Simulation summary

| crystal | symmetry | case | measured | functional | remark | result |
|---|---|---|---|---|---|---|
| CdMg2O3 | No. 71 | (001) in-plane biaxial strain of +3%, no out-of-plane cell relaxation | - | DFT-PBEsol | - | computed smallest direct gap 2.103 eV |
| SnIn3Au4 | No. 25 | - | - | DFT-PBE | - | lattice constant a 3.813 Å; lattice constant b 4.317 Å; lattice constant c 10.74 Å; density 11.75 g/cm³; mean distance to the nearest neighbour 2.841 Å; shortest distance from Au to its first shell of neighbours 2.832 Å |
| titanium trialuminide | No. 221 | using the HfAl3 cell parameters | unstrained TiAl3 (D0_22, I4/mmm): Young's modulus 215.7 GPa; unstrained TiAl3 (I4/mmm): Poisson's ratio 0.18; unstrained TiAl3 (tI8, I4/mmm): shear modulus 93 GPa (polycrystal, average of single-crystal constants) | MACE-MPA-0 (machine-learned potential) | - | shear modulus (Hill average) 46.35 GPa; Young's modulus (Hill average) 113.3 GPa; elastic constant C11 117.3 GPa; elastic constant C12 43.17 GPa; elastic constant C44 53.84 GPa; Poisson's ratio (Hill average) 0.222 |
| CuNi6Co | No. 123 | +1.6% [001] uniaxial strain | - | DFT-PBEsol | - | net magnetic moment 0.7 μB per atom |
| alpha-stannous oxide | - | under biaxial strain of -0.75% in the (001) plane | unstrained SnO (P4/nmm): volume 17.46 Å³/atom (diffraction) | DFT (LDA) | - | volume 17 Å³ per atom |
| SnAl4O8 | No. 12 | - | - | PBE+D3(BJ) | doubtful: it includes the strain energy of another functional's geometry | formation energy -2.8 eV per atom |
| Sn2CdAg5 | No. 25 | - | - | vdW-DF-cx | - | computed band gap 0.0 eV |
| W4S7Se | No. 156 | +1.6% [1-100] uniaxial strain | - | PBE+D3(BJ) | - | volume 18 Å³ per atom |
| GaAl2Bi3 | P3m1 | on the lattice of GaAl2Sb3 | - | DFT-PBEsol | - | mean distance to the nearest neighbour 2.661 Å; mean distance from the Bi site to its 4 nearest neighbours 2.663 Å |
| InSc4N5 | No. 12 | +2% [100] uniaxial strain | - | DFT-PBE | - | energy relative to the unstrained cell 4.989 meV/atom; uniaxial stress, positive in tension 6.732 GPa |
| Fe3CrCo2O8 | No. 166 | - | CoFe1.5Cr0.5O4 (alloy, Fd-3m): saturation moment per atom 0.416 μB (5 K, SQUID hysteresis loop to 5 T) | DFT-PBE | - | net magnetic moment 0.6 μB per atom |
| FeCr2Te4 | Fd-3m | - | - | rev-vdW-DF2 | - | density of states within about 0.4 eV of the Fermi level 0.654 states/eV per atom; spin polarisation near the Fermi level 69.48 %; largest spin moment on one atom 2.982 μB |
| SiGe5N8 | No. 6 | under biaxial strain of -2.4% in the (001) plane | - | DFT-PBEsol | - | mean in-plane stress, positive in tension -9.194 GPa |
| ReSSe | No. 160 | using the HfSSe cell parameters | unstrained ReSSe (alloy, P-1): optical gap 1.39 eV (exciton peak in optical absorption) | DFT-PBEsol | - | computed band gap 0.0 eV |
| Bi2GaIn | No. 115 | - | - | r²SCAN+D3(BJ) | doubtful | density of states within about 0.2 eV of the Fermi level 0.078 states/eV per atom |
| wurtzite magnesium telluride | - | - | a = 4.54, c = 7.39 Å (wurtzite, 298 K), density 3.85 g/cm³ (wurtzite) | DFT-PBE | - | lattice constant a 4.607 Å; lattice constant c 7.499 Å; density 3.660 g/cm³; mean distance to the nearest neighbour 2.817 Å; shortest distance from Te to its first shell of neighbours 2.817 Å; longest distance from Te to its first shell of neighbours 2.822 Å |
| W2Sn2S5Te3 | P3m1 | -1% biaxial strain in the (0001) plane | - | rev-vdW-DF2 | - | volume 22 Å³ per atom |
| IrNa4O4 | No. 87 | -3.6% [110] uniaxial strain | - | DFT-PBE | doubtful | computed band gap 0.4 eV |
| NaAsNF | R3m | - | - | PBE+D3(BJ) | without LO-TO splitting | highest zone-center phonon frequency 560 cm⁻¹ |
| titanium nitride fluoride | No. 216 | using the HfNF cell parameters | - | DFT-PBE | - | lowest optical phonon at the zone centre (negative if imaginary) -163.2 cm⁻¹ |
| TiZrSn2O6 | No. 25 | - | - | hybrid DFT (HSE06) | - | computed band gap 2.4 eV |
| Ag3Ca3AsP2 | No. 190 | - | - | PET-OMat-S (machine-learned potential) | - | shear modulus (Hill average) 37.98 GPa; Young's modulus (Hill average) 95.08 GPa; highest zone-centre vibration of the computed cell 252.5 cm⁻¹; energy relative to the P-62m order with 67% unlike pairs 5.481 meV/atom; Poisson's ratio (Hill average) 0.252; longitudinal speed of sound in a polycrystal 4.709 km/s |
| SnAg | No. 166 | using the AgAl cell parameters | - | DFT-PBEsol | - | lowest optical phonon at the zone centre (negative if imaginary) 101.0 cm⁻¹ |
| BAlNSb | No. 25 | P = 12 GPa | - | DFT-PBEsol | - | density of states within about 0.2 eV of the Fermi level 0.212 states/eV per atom; mean Fermi velocity 7.836 10⁵ m/s |